Gd3TiO (space group P-4m2) by DFT-r2SCAN -> magnetic moment per atom 0.35 μB/atom
8H-CSi, P = 6 GPa by DFT-r2SCAN -> static dielectric constant κ 9.8; vs measured: CSi (phase not stated) at ambient pressure: static permittivity 10.1 (298 K)
tetragonal Al5CuTa2 (space group P4/mmm, No. 123), in the unit cell of Mo2CuAl5 by DFT-PBEsol -> phonon-limited in-plane resistivity ρ_ab at room temperature 72.01 μΩ·cm, ρ_ph(300 K) along c 41.69 μΩ·cm, electron-phonon coupling constant λ 0.457, mean free path l_e of conduction electrons at room temperature 3.206 nm
monoclinic Al2Co2Cu (space group Cm, No. 8) by PET-OMat-S (machine-learned potential) -> highest Gamma-point phonon wavenumber of the calculated cell 428.7 1/cm
tetragonal Li2MnSe4Sn (space group I-4, No. 82) by DFT-PBEsol -> theoretical band gap 1.08 eV; vs measured: Li2MnSe4Sn (orthorhombic): band gap 2.03 eV
zinc-blende BP (space group F-43m), +3% shear strain between [110] and [001] by DFT-HSE06 -> lowest optical-branch frequency at the BZ center (negative for an imaginary mode) 825.9 1/cm
orthorhombic AlGa2Mo3Sb3 (space group Fmm2, No. 42), -2.4% biaxial strain parallel to (100), zero out-of-plane strain by DFT-r2SCAN -> lowest optical-branch frequency at the BZ center (negative for an imaginary mode) 110.5 1/cm
Ca2Y4SO7 (space group R3m) by r2SCAN-L -> conduction-band effective mass 0.77 m_e
trigonal Al3Ni2Ru (space group P-3m1, No. 164) by HSE03 -> theoretical band gap 0.00 eV
cubic AlGa3Sb4 (space group P-43m, No. 215) by r2SCANh -> theoretical band gap 1.08 eV
trigonal Ag3CsSe2 (space group P-3m1, No. 164) by HSE06+BSE -> exciton binding energy (lowest direct state) 0.449 eV, E_X (lowest bright state) 2.642 eV, BSE refractive index at 589 nm 2.671
GaAl4P2As3 (space group Imm2) by SOGGA -> V/N 21.7 Å³ per atom
Ca5S4Se (space group C2/m) by PET-OMat-S (machine-learned potential) -> formation energy per atom -2.13 eV/atom
alpha-GeTe (space group R3m, No. 160), +1% biaxial strain parallel to (0001), zero out-of-plane strain by PET-MAD-S 1.6 (machine-learned potential) -> ΔE vs. the undeformed cell 1.744 meV per atom, average in-plane stress (tensile positive) 0.960 GPa
rhombohedral Cd2Hg2Te5Zn (space group R3m, No. 160) by DFT-r2SCAN (remark: doubtful: the gap is so narrow that the bands may be inverted) -> reciprocal of the direction-averaged inverse hole effective mass 0.080 m_e
tetragonal Al5As4Sb (space group I-4m2, No. 119) by DFT-PBEsol -> formation energy per atom -0.36 eV/atom
cubic perovskite BaO3Ru by PBEsol+SOC -> highest atom-resolved orbital moment m_L in absolute value 0.010 μ_B
SiO2 (space group I41/amd) by DFT-PBEsol -> V/N 8.7 Å³ per atom; vs measured: SiO2 (P3221): volume 12.56 Å³/atom (diffraction)
cubic Fe2MnSi (space group Fm-3m, No. 225), -1.6% biaxial strain parallel to (110) by DFT-r2SCAN (remark: without LO-TO splitting) -> highest optical phonon frequency at Γ 385 1/cm
monoclinic AsIn4N2P (space group Pm, No. 6), +4.5% [010]/[001] shear strain by DFT-r2SCAN (remark: without LO-TO splitting) -> highest optical phonon frequency at Γ 500 1/cm
BaAg2GaGe (space group I-4m2) by DFT-HSE06 -> electronic DOS in a window of about ±0.2 eV centered on the Fermi energy 0.431 states/eV per atom
orthorhombic BaCuScTe3 (space group Cmcm, No. 63) by vdW-DF2 (remark: doubtful: it includes the strain energy of another functional's geometry) -> formation energy per atom -1.15 eV/atom
tetragonal BaInZn3 (space group I4mm, No. 107) by PET-MAD-S 1.6 (machine-learned potential) -> G_Hill 15.35 GPa, Young's modulus (Voigt–Reuss–Hill average) 41.03 GPa, elastic tensor component C11 83.06 GPa, elastic tensor component C12 9.03 GPa, elastic tensor component C13 35.80 GPa, elastic tensor component C33 49.30 GPa
hawleyite (CdS), ε_[001] = -1%, uniaxial by PET-OMat-S (machine-learned potential) -> ΔE vs. the undeformed cell 0.206 meV per atom, uniaxial stress (+ tensile, − compressive) -0.267 GPa